formula	symmetry	case	observed	method	remark	result
Ti2SiGe	Pmmm	-	-	r²SCAN	-	near-Fermi-level density of states (DOS, window half-width ≈ 0.2 eV) 0.539 states/eV per atom; mean Fermi velocity ⟨v_F⟩ 3.963 10⁵ m/s
Co6HfZr2Si6	C2/m	under biaxial strain of +3% in the (100) plane, other dimensions fixed	-	PBE	-	mean nearest-neighbour distance 2.413 Å; min. Co–1NN distance 2.270 Å; longest Co bond length in the first coordination shell 2.285 Å
AuIn3	I4/mmm	-	-	r²SCAN	-	near-Fermi-level density of states (DOS, window half-width ≈ 0.2 eV) 0.397 states/eV per atom; mean Fermi velocity ⟨v_F⟩ 13.30 10⁵ m/s
LaAu	Cmcm	under 2 GPa	-	SevenNet-l3i5 (machine-learned potential)	without LO-TO splitting	highest phonon wavenumber at q = 0 (without LO–TO splitting) 111 cm^-1
HfTiO4	P-3m1	-	HfTiO4 (orthorhombic, Pbcn): optical gap = 3.42 eV (film, annealed, indirect allowed transition, XPS Hf:Ti 0.38:0.62, optical absorption)	HSEsol	-	calculated VBM–CBM gap 5.0 eV
Ni3B	Pnma	at 6 GPa	Ni3B (Pnma) at ambient pressure: volume = 9.48 Å³/atom (293 K, diffraction)	r²SCAN	-	average volume per atom 9 Å³/atom
HgPSe2	R-3m	under 0.5 GPa	-	PBE+D3	-	near-Fermi-level density of states (DOS, window half-width ≈ 0.2 eV) 0.488 states/eV per atom; mean Fermi velocity ⟨v_F⟩ 6.874 10⁵ m/s
WNbCo6	P4/mmm	-	-	r²SCAN	-	average volume per atom 11 Å³/atom
Pb2HfRuO6	Fm-3m	-	-	PBEsol	-	lattice parameter a 8.023 Å; density 10.16 g cm⁻³; mean nearest-neighbour distance 2.146 Å; min. Ru–1NN distance 1.962 Å; longest Ru bond length in the first coordination shell 1.962 Å
Sr2AlTaO6	P4/mmm	uniaxial [100] strain of -1%	-	GLLB-SC	-	calculated smallest direct gap 3.433 eV
MnCo4Ni3	P-4m2	uniaxial [001] strain of +2%	-	PBE	-	near-Fermi-level density of states (DOS, window half-width ≈ 0.2 eV) 0.941 states/eV per atom; spin polarization near the Fermi level -37.98 %; highest spin magnetic moment among all atomic sites 3.032 μB
TiMoSi2	Pmm2	(001) in-plane biaxial strain of +1.5%	-	PBE	-	near-Fermi-level density of states (DOS, window half-width ≈ 0.2 eV) 0.462 states/eV per atom; mean Fermi velocity ⟨v_F⟩ 5.285 10⁵ m/s
Ba2LaNbO6	C2/m	(001) in-plane biaxial strain of +1%	unstrained Ba2LaNbO6 (C2/m): volume = 16.10 Å³/atom (diffraction)	PBEsol	-	average volume per atom 16 Å³/atom
cubic CsPbF3	-	uniaxial [001] strain of +0.5%	-	mBJ	-	calculated VBM–CBM gap 4.0 eV
LiBiTi2O6	Pmm2	-	-	PBEsol	doubtful: it includes the strain energy of another functional's geometry	E_f -2.5 eV per atom
SnGe3	R3m	uniaxial [11-20] strain of -1%	-	r²SCAN	-	mean lateral strain ε_lat 0.217 %